DFT results

With GGA-PBEsol, we obtain for ordered CuIn0.5Ga0.5S2 (I-42m, no. 121) (at 6 gigapascals) a hole mass (harmonic mean over directions) of 0.272 m_e.
Calculations on ordered Mg0.5Cd0.5Te (P-4m2, no. 115) with WC yield a bulk modulus of 40 GPa.
Calculations on Li2MnSnSe4 (I-4) with GGA-PBEsol yield a magnetic moment of 0.00 μB/atom.
Calculations on TaIr2In (P4/mmm, no. 123) with v2-sregTM yield a density of states within about 0.2 eV of the Fermi level of 0.745 states/eV per atom and a mean Fermi velocity of 3.976 10⁵ m/s.
Calculations on Mg2RuH6 (Fm-3m) (+1% uniaxial strain along [111]) with HSE yield a volume of 7.9 Å³/atom.
Calculations on Ni8Al2P (Immm, no. 71) (uniaxial strain ∥ [100]: -1.2%) with MACE-MPA-0 (machine-learned potential) yield an energy relative to the unstrained cell of 1.296 meV/atom and a uniaxial stress, positive in tension of -2.972 GPa.
With TASK, we obtain for NaRhSe2 (R-3m, no. 166) an electron effective mass of 0.38 m_e.
With LMBJ, we obtain for In2ZrSnF10 (C2/m, no. 12) a calculated smallest direct gap of 3.034 eV.
Calculations on Ta2Si5C7 (R3m) with PET-OMat-S (machine-learned potential) yield a lowest optical phonon at the zone centre (negative if imaginary) of 46.63 cm⁻¹.
With PBEsol+DMFT, we obtain for Mn2CoIn (F-43m, no. 216) ((001) biaxial strain, ε = +3.6%) a largest lasting moment of a d shell in the paramagnet of 3.366 μB and a largest instantaneous moment of a d shell of 3.565 μB.
With HSE, we obtain for CsAlS2 (C2/c) (-1.5% uniaxial strain along [010]) a calculated band gap of 4.54 eV.
Calculations on Pb4Fe3O8Cl (P4/mmm) (at 12 GPa) with GGA-PBEsol yield a spin polarisation near the Fermi level of -65.57 % and a largest spin moment on one atom of 3.228 μB. In experiments on Pb4Fe3O8Cl (P4/mmm) at ambient pressure, the ordered moment is 3.94 μB (for Fe, 10 K, neutron powder diffraction).
With BEEF-vdW, we obtain for Ti6PdSn (P-3) (remark: doubtful: it includes the strain energy of another functional's geometry) a formation energy of -0.30 eV/atom.
Calculations on U2PtC2 (I4/mmm, no. 139) with MGGAC yield a density of states within about 0.2 eV of the Fermi level of 1.396 states/eV per atom, a spin polarisation near the Fermi level of 83.31 % and a largest spin moment on one atom of 1.810 μB.
Calculations on Sr2MoO5 (I4mm, no. 107) with r²SCAN yield an electron effective mass of 3.35 m_e.
Calculations on K7AgO4 (Imm2, no. 44) with LDA yield an electron effective mass of 0.38 m_e.
With MACE-MPA-0 (machine-learned potential), we obtain for MgBi2O6 (Cmmm, no. 65) an elastic Debye temperature of 368.9 K.
Calculations on Pt3Ag7 (C2/m, no. 12) (+1.5% biaxial strain parallel to (001), zero out-of-plane strain) with HSE yield a density of states within about 0.2 eV of the Fermi level of 0.244 states/eV per atom.
Calculations on Zn3As2 (P-3m1) with GGA-PBEsol yield a density of states within about 0.2 eV of the Fermi level of 0.236 states/eV per atom.
Calculations on Ag2ZnSiS4 (Pc, no. 7) (at 3 gigapascals) with HSE yield a calculated band gap of 3.11 eV. Measurements on Ag2ZnSiS4 (monoclinic, Pc) at ambient pressure find a band gap of 3.28 eV (direct).
Calculations on BaTiAs2O8 (P-3, no. 147) ((0001) biaxial strain, ε = +4.5%) with GGA-PBEsol yield a volume of 15.2 Å³/atom.
Calculations on AsNO (Cc) with MACE-MPA-0 (machine-learned potential) yield a volume of 16.1 Å³/atom.
Calculations on MgZrF6 (P4/mmm, no. 123) (ordering with P4/mmm symmetry, 33% of pairs unlike) with r²SCAN yield a volume of 16.7 Å³/atom.
With MACE-MPA-0 (machine-learned potential), we obtain for Mg5FeNi2O8 (P4/mmm) (remark: not the ground state) a lowest optical phonon at the zone centre (negative if imaginary) of 120.9 cm⁻¹.
Calculations on Nb4Co4SiGe3 (P-43m) with PET-OMat-S (machine-learned potential) yield a formation energy of -0.52 eV/atom.
With GGA-PBEsol, we obtain for TiMn5Ge2 (P-4m2, no. 115) (at 12 gigapascals) a volume of 11.1 Å³/atom.
With GGA-PBEsol, we obtain for MnZn2WO6 (P1, no. 1) (magnetic ordering: 120° spiral) a mean distance to the nearest neighbour of 1.926 Å.
Calculations on Cs2LiLuI6 (P4/mmm, no. 123) (ordering with P4/mmm symmetry, 33% of pairs unlike) with HSE yield an energy relative to the Fm-3m order of 55.93 meV/atom.
With r²SCAN, we obtain for LiGaMn2O6 (R3, no. 146) (in the ferromagnetic phase) a lattice constant a of 4.899 Å, a lattice constant c of 13.16 Å, a density of 5.143 g/cm³ and a mean distance to the nearest neighbour of 1.878 Å.
With r²SCAN, we obtain for ScNiNS (P4/mmm, no. 123) a reflectance at 589 nm of 44.66 %, a refractive index at 589 nm of 1.294, an extinction coefficient at 589 nm of 2.022, a refractive index at 193 nm of 1.820 and an extinction coefficient at 193 nm of 1.502.
Calculations on TmAgSe2 (P-421m, no. 113) with HSE12 yield a largest spin moment on one atom of 1.958 μB.
Calculations on C10H9N3 (P-1, no. 2) (at 1 gigapascals) with rVV10 yield a hole mass (harmonic mean over directions) of 2.812 m_e.